Computed values

| Compound | Symmetry | Case | observed | Method | Result |
|---|---|---|---|---|---|
| Si | Ia-3, #206 | -1.2% uniaxial strain along [111] | unstrained Si (Ia-3): volume = 18.26 Å³/atom (diffraction) | PET-MAD-S 1.6 (machine-learned potential) | V/N 18.2 Å³/atom |
| CuCd5 | P4/mmm, #123 | on the lattice of Au5Cu | - | LDA (VWN) | mean density of states in a window of roughly ±0.2 eV centred on E_F 0.316 states/eV per atom |